{"formula": "Li4YNbO6", "sg": "C2", "xc": "LAK", "remark": "doubtful: it includes the strain energy of another functional's geometry", "heat of formation [eV/atom]": -2.78}
{"formula": "MgS", "sg": "#186", "case": "(0001) biaxial strain, ε = +1%", "xc": "PBEsol", "cell volume per atom [Å3/atom]": 22.8, "measured": "unstrained MgS (Fm-3m): volume = 17.61 Å³/atom (diffraction)"}
{"formula": "YSc2InN4", "sg": "#10", "xc": "PBE", "electron effective mass [mₑ]": 0.29}
{"formula": "In2GaAl3N6", "sg": "Cm", "case": "-2.4% biaxial strain in the (001) plane", "xc": "PBE", "electron effective mass [mₑ]": 0.20}
{"formula": "ScLaBiAlO6", "sg": "#146", "xc": "PBE", "calculated direct band gap [eV]": 3.039}
{"formula": "HfSi5N8", "sg": "#6", "case": "(001) biaxial strain, ε = +1.2%", "xc": "PBEsol", "calculated band gap [eV]": 2.92}
{"formula": "rocksalt SnSe", "sg": "#225", "xc": "PBE", "mass density [g cm⁻³]": 5.925, "mean nearest-neighbour distance [Å]": 3.026, "unit cell dimension a [Å]": 6.051, "⟨d_NN⟩ (Sn site, 6-fold coordination) [Å]": 3.026, "measured": "a = 6.02 Å (halite, 298 K); SnSe (orthorhombic, Pnma): density = 6.18 g/cm³"}
{"formula": "NbTiSSe3", "sg": "#156", "case": "at a pressure of 3 GPa", "xc": "rev-vdW-DF2", "cell volume per atom [Å3/atom]": 19.6}
{"formula": "rocksalt CrN", "case": "under uniaxial strain of -3% in the [111] direction", "xc": "PBEsol", "remark": "not the ground state", "mean carrier speed at the Fermi energy [10⁵ m/s]": 2.615, "spin polarisation in the vicinity of the Fermi level [%]": 55.06, "largest atomic spin magnetic moment [μB]": 1.795, "elastic strain energy [meV atom⁻¹]": 3.751, "uniaxial tensile stress (negative in compression) [GPa]": -5.284, "measured": "unstrained CrN (Fm-3m): ordered moment = 2.4 μB (for Cr, in the orthorhombic phase below the Néel point, by neutron diffraction)"}
{"formula": "K3Mn2Cl7", "sg": "#139", "xc": "PBE", "heat of formation [eV/atom]": -1.57}
{"formula": "ThCoAl4", "sg": "#63", "xc": "PBEsol", "compression modulus [GPa]": 108}
{"formula": "SnSi4C5", "sg": "#156", "xc": "PBE0@PBE", "calculated direct band gap [eV]": 3.880}